DFT results

When Y5InN6 (P2/m) (biaxial ε∥ = +2.4%, (010) plane) is calculated with HSE, the theoretical smallest direct gap is 1.550 eV, the energy relative to the unstrained cell is 18.27 meV/atom and the mean in-plane stress, positive in tension is 8.300 GPa.

When Ba2ZrGeO6 (Fm-3m) is calculated with HLE17, the theoretical smallest direct gap is 3.955 eV.

When AgGaCl3Br (P1) is calculated with r²SCAN+D3(BJ)-ATM, the theoretical smallest direct gap is 3.682 eV.

We ran r²SCAN0+SOC on Na2WO4 (I-42m) and found that its theoretical smallest direct gap is 7.576 eV.

We ran HSE on Na3In3SeS5 (P31m) (at 1.5 GPa) and found that its theoretical smallest direct gap is 2.981 eV.

We ran BLYP on BeCu2BrCl3 (Cm) and found that its theoretical smallest direct gap is 2.000 eV.

We ran HSE on Mg3CdO4 (P-6m2) (lattice fixed to that of Mg3ZnO4) and found that its theoretical smallest direct gap is 3.304 eV.

When fluorite-type BaF2 (biaxial ε∥ = -1%, (001) plane) is calculated with LDA, the theoretical smallest direct gap is 6.712 eV. When unstrained BaF2 (Fm-3m) is measured, the smallest direct gap is 11.0 eV (far-UV reflectance).

When wolframite-type ScTaO4 (uniaxially strained by +1% along [100]) is calculated with HSE, the theoretical smallest direct gap is 5.776 eV.

We ran QSGW on CsTiO6I (P312) and found that its theoretical smallest direct gap is 5.654 eV.

When GaAl3As2PSb (Pm) (+0.5% biaxial strain in the (001) plane) is calculated with GGA-PBEsol, the theoretical smallest direct gap is 0.169 eV.

When BaGeF4 (Amm2) is calculated with HSE, the theoretical smallest direct gap is 6.093 eV.

We ran LDA on ZnGa2GeN4 (Pmm2) (lattice fixed to that of ZnGa2SnN4) and found that its theoretical smallest direct gap is 0.224 eV. In the lab, unstrained ZnGa2GeN4 (alloy, P63mc) shows a band gap of 3.02 eV.

We ran GGA-PBEsol on AuBr (I4_1/amd) and found that its theoretical smallest direct gap is 1.651 eV.

We ran DD-r²SCANH on Be2CdZn3Te6 (P3m1) and found that its theoretical smallest direct gap is 2.547 eV.

When C4N6 (Cmce) (at 4 GPa) is calculated with CAM-B3LYP, the theoretical smallest direct gap is 6.083 eV.

When Ga3AlP2Sb2 (Cmm2) (uniaxial [001] strain of +4.5%, laterally clamped) is calculated with B3LYP, the theoretical smallest direct gap is 0.833 eV, the energy relative to the unstrained cell is 15.76 meV/atom and the uniaxial stress, positive in tension is 4.306 GPa.

When MgCd2HgS4 (Pm) (uniaxial [001] strain of +2.4%, laterally clamped) is calculated with r²SCAN, the theoretical smallest direct gap is 1.434 eV.

When MgZrIrAl (F-43m) is calculated with DD-RSH-CAM, the theoretical smallest direct gap is 1.750 eV.

We ran r²SCAN0 on MgZnO2 (P3m1) (biaxial ε∥ = +1%, (0001) plane) and found that its theoretical smallest direct gap is 4.354 eV. As measured, MgZnO2 (alloy, P63mc) has a band gap of 4.5 eV (film).

When LaPdSb (F-43m) is calculated with HSE, the theoretical smallest direct gap is 1.358 eV.

When Rb2NaLiSe2 (P-4m2) (lattice fixed to that of Cs2NaLiSe2) is calculated with GW (G₀W₀@r²SCAN), the theoretical smallest direct gap is 3.816 eV.

When InAl5N6 (R3) is calculated with r²SCAN0, the theoretical smallest direct gap is 5.320 eV.

When wurtzite GaP (P63mc) is calculated with PBEsol+D4, the theoretical smallest direct gap is 1.347 eV. In the lab, GaP (P63mc) shows a band gap of 2.19 eV (nanostructure, film, 10 K, photoluminescence excitation).